Within DFT-r2SCAN, CaHPO4 in P1 is found to have an incompressibility of 80 GPa.
Within DFT-r2SCAN, tetragonal Fe$_4$Nb$_4$Si$_7$ in I4/mmm is found to have an incompressibility of 192 GPa.
Within DFT-r2SCAN, rhombohedral ZrUC$_2$ in R$\bar{3}$m is found to have an incompressibility of 167 GPa.
orthorhombic Ho$_4$BS$_3$ in Cmmm was studied in DFT-r2SCAN, where its incompressibility equals 96 GPa.
orthorhombic CoTa$_2$B$_2$ in Immm was studied in DFT-r2SCAN, where its incompressibility equals 287 GPa.
Within DFT-r2SCAN, orthorhombic lithium calcium borate in Pbca is found to have an incompressibility of 92 GPa.
tetragonal BeCdGe$_2$N$_4$ in I$\bar{4}$ was studied in DFT-r2SCAN, where its incompressibility equals 179 GPa.
chalcopyrite copper indium sulfide in I$\bar{4}$2d was studied in DFT-r2SCAN, where its incompressibility equals 74 GPa. Measurements on it find a bulk modulus of 75 GPa.
Within r2SCAN+rVV10, zincblende cadmium telluride is found to have an incompressibility of 42 GPa. In experiments on CdTe (F-43m), the bulk modulus is 42.4 GPa.
Within r2SCAN+rVV10, antifluorite potassium sulphide is found to have an incompressibility of 21 GPa.
triclinic Cr$_6$O$_{11}$ in P$\bar{1}$ was studied in r2SCAN+U, where its incompressibility equals 222 GPa.
Within DFT-r2SCAN, cubic Ti$_4$As$_3$ in I$\bar{4}$3d is found to have an incompressibility of 141 GPa.